DFT results

compound  symmetry  system  method  atomic volume [A^3/atom]  measured
rhombohedral Al3 Cr1 O8 Zn2  R$\bar{3}$m  -  r2SCAN meta-GGA  9.7  -
tetragonal ordered Cd$_{0.2}$Hg$_{0.8}$Te  I$\bar{4}$  -  HSE06 hybrid DFT  35.3  -
monoclinic Cd1 Cu2 Pt4 Sc8 Zn1  P2/m  -  SevenNet-l3i5 (machine-learned potential)  18.3  -
monoclinic Bi1 Ga1 S1  C2/m  biaxially strained by -0.5% in the (100) plane  r2SCAN+D3(BJ)  26.8  -
orthorhombic Al1 In3 P2 Sb2  Amm2  +1% strain applied along the [100] axis  DFT (PBEsol)  28.5  -
rhombohedral ordered In$_{0.125}$Sc$_{0.875}$N  R$\bar{3}$m  -  r2SCAN meta-GGA  11.6  -
tetragonal CaTiO$_{3}$  -  +1.6% strain applied along the [100] axis  HSE06 hybrid DFT  11.2  unstrained CaTiO3 (I4/mcm): volume 11.76 Å³/atom (298 K, diffraction)
tetragonal B3 In2 N5  I$\bar{4}$m2  P = 8 GPa  LAK  9.0  -
BaGa2GeO6  R3  R3 order with 33% unlike pairs  DFT (PBEsol)  14.2  -
monoclinic Mo1 S5 Se1 Sn2  Cm  -  rev-vdW-DF2  22.3  -
hexagonal Cd1 Se1  P6$_{3}$/mmc  atoms initially in the NiAs-type arrangement  rev-vdW-DF2  23.5  Cd1 Se1 (P63mc): volume 28.05 Å³/atom (diffraction)
trigonal Mn4 Nb1 W1  P$\bar{3}$m1  -  r2SCAN meta-GGA  12.5  -
orthorhombic C1 N3 Nb2 V2  Cmmm  -  r2SCAN meta-GGA  9.9  -
monoclinic As2 Cs1 O7 V1  C2  biaxially strained by +3% in the (010) plane  r2SCAN meta-GGA  19.3  -
Mo2SnS2Se4  P3m1  -  rVV10  22.5  -
K2AuCuSe2  C2/m  -  DFT-LDA  28.3  -